| crystal | symmetry | functional | remark | result | measured |
|---|---|---|---|---|---|
| LiPd4In3 | Im-3m | r²SCAN | - | ΔH<sub>f</sub> -0.60 eV atom⁻¹ | - |
| RhVO4 | I41md | r²SCAN | - | electronic dielectric constant 15.77 | - |
| monoclinic GeAs | C2/m | r2SCAN+rVV10 | - | V/N 23.6 Å³/atom | - |
| tetragonal H<sub>2</sub>PdZr<sub>2</sub> | I4/mmm, #139 | r²SCAN | - | Drude plasma frequency calculated with r2SCAN 4.90 eV; line resistivity at 8 nm linewidth and 300 K (square cross-section, r2SCAN) 58.1 μΩ·cm; ρ<sub>ph</sub>(77 K) from Ziman's formula with r2SCAN 11.14 μΩ·cm; temperature coefficient of resistivity (TCR) due to electron-phonon scattering at 300 K, calculated with r2SCAN 0.35 % per K; Drude relaxation time at 300 K (r2SCAN) 3.8 fs; ρ<sub>max</sub>/ρ<sub>min</sub> over crystal directions 1.16 | - |
| orthorhombic AcBO<sub>3</sub> | Pnma, #62 | r²SCAN | - | magnetic moment per atom 0.00 μ_B/atom | - |
| tetragonal Al<sub>2</sub>O<sub>8</sub>PV | P-4, #81 | r²SCAN | - | V/N 17.1 Å³/atom | - |
| rock-salt AsZr | - | r²SCAN | - | ΔH<sub>f</sub> -1.27 eV atom⁻¹ | - |
| tetragonal BiTh<sub>2</sub> | I4/mmm, #139 | isotropic Eliashberg theory in r2SCAN | - | superconducting critical temperature T<sub>c</sub> (isotropic Migdal–Eliashberg, r2SCAN) 0.0 K | - |
| Ruddlesden-Popper Ba<sub>2</sub>O<sub>4</sub>Pb | - | HSE06 | - | calculated E<sub>g</sub> 2.43 eV | band gap 1.7 eV (tetragonal, powder) |
| NaCl-type PSc | - | r2SCAN+rVV10 | - | calculated E<sub>g</sub> 0.00 eV | band gap 1.1 eV |
| NaCaP | P4/nmm | PBEsol | - | magnetic moment per atom 0.00 μ_B/atom | - |
| rhombohedral HfOS | R-3m, #166 | r²SCAN | - | ΔH<sub>f</sub> -2.77 eV atom⁻¹ | - |
| post-perovskite NaO<sub>3</sub>Os | - | r²SCAN | - | ΔH<sub>f</sub> -1.39 eV atom⁻¹ | - |
| tetragonal CoSi<sub>3</sub>Sr | I4mm, #107 | r²SCAN | - | V/N 16.8 Å³/atom | - |
| tetragonal C<sub>2</sub>CoSc | P4/nmm, #129 | r²SCAN | - | current spin polarization P (majority minus minority) 0.0 %; lowest plasma frequency ω<sub>p</sub> along any direction 2.50 eV; maximum plasma frequency over all directions 3.34 eV; average resistivity–mean free path product 32.5 10⁻¹⁶ Ω m²; ρλ along the best axis 24.5 10⁻¹⁶ Ω m²; ρλ along the worst axis 38.7 10⁻¹⁶ Ω m² | - |
| triclinic B<sub>3</sub>HgLiO<sub>6</sub> | P-1, #2 | HSE06 | without LO-TO splitting | highest optical phonon frequency at Γ 1575 cm-1 | - |